Simulation summary

La2SnTe in R-3m, #166 by PBE → magnetic moment 0.00 μB per atom
Li2BeSi in P63/mmc, #194 by r2SCAN → resistivity at 300 K of a square wire 8 nm wide in r2SCAN 53.8 μΩ cm
CaCu5-type YNi5 by r2SCAN+rVV10 → volume 13.1 Å³ per atom; vs experimental value: volume 13.65 Å³/atom (diffraction)
PtS in P42/m by r2SCAN+D4 → electron effective mass 0.66 electron masses
Rb2SrSb2O7 in I4/mmm, #139 by r2SCAN → magnetic moment 0.00 μB per atom
beta-Ge3N4 in P63/m, #176 by PBEsol → calculated least direct gap 2.09 eV
Mg2Ga2Al in I4/mmm, #139 by r2SCAN → volume 18.5 Å³ per atom
PtIrO4 in Fdd2, #43 by PBEsol → magnetic moment 0.00 μB per atom